First-principles data

Formula  Symmetry  System  Method  Remark  Result  experimental value
AlGaS2F2  Pm  -  rVV10  -  computed energy gap 3.12 eV  -
Zr3SnO8  P-43m  -  PET-OMat-S (machine-learned potential)  -  lowest Γ-point phonon frequency excluding acoustic modes (imaginary reported as negative) 113.3 1/cm  -
barium titanium nitride BaTi2N3  Immm, No. 71  -  TM  -  ΔEf -1.45 eV/atom  -
MgHfZn  I4mm  -  DFT-PBEsol  -  (ρλ)_avg over directions 12.73 10⁻¹⁶ Ω m²; bulk resistivity × MFP, basal plane 9.545 10⁻¹⁶ Ω m²; (ρλ)_c 38.41 10⁻¹⁶ Ω m²; Poisson's ratio (Hill) 0.259; aggregate compressional wave velocity VP 4.136 km/s; polycrystalline transverse sound velocity 2.360 km/s  -
intermetallic AgInSn2  P4/mmm, No. 123  [100]–[001] shear strain: +6.75%  DFT-PBEsol  -  lowest Γ-point phonon frequency excluding acoustic modes (imaginary reported as negative) 34.89 1/cm  -
ordered Ti0.5Hf0.5Ga0.5Al0.5  Pmmm, No. 47  -  hybrid DFT (HSE06)  -  computed energy gap 0.00 eV  -
niobium zinc silicide NbZn2Si  P4/mmm, No. 123  -  hybrid DFT (HSE06)  -  computed energy gap 0.00 eV  -
Al3Zn3SbAs2Se3  Cm, No. 8  -  PET-MAD-S 1.6 (machine-learned potential)  -  atomic volume 23.9 Å³/atom  -
intermetallic Mg2Pd  P-3m1, No. 164  -  PET-OMat-S (machine-learned potential)  -  elastic stiffness c44 22.81 GPa; Poisson's ratio (Hill) 0.332; aggregate compressional wave velocity VP 4.438 km/s; polycrystalline transverse sound velocity 2.226 km/s; Debye temperature from elastic wave velocities 284.8 K  -
iridium nickel indium boride IrNi2InB  P4/mmm, No. 123  -  SOGGA  -  atomic volume 12.4 Å³/atom  -
InAgSTe  I2_12_12_1, No. 24  -  r2SCAN-L  -  directional harmonic mean hole mass ⟨1/mh*⟩⁻¹ 0.231 mₑ  -
FeInB2O6  R-3, No. 148  -  hybrid DFT (HSE06)  not the ground state  computed energy gap 3.56 eV  -
NaSnAs  P63mc  -  MN15  -  computed energy gap 1.75 eV  band gap = 0.65 eV (powder, diffuse reflectance)
tetragonal PdO  P42/mmc  +2% uniaxial strain along [001]  optB86b-vdW  -  strain energy per atom 2.695 meV per atom; uniaxial stress σ (positive in tension) 3.532 GPa  -
černýite (copper cadmium tin sulphide)  -  at a pressure of 6 GPa  DFT-PBEsol  -  atomic volume 19.3 Å³/atom  -
full-Heusler GaCo2V  -  -  MVS  -  computed energy gap 0.00 eV  -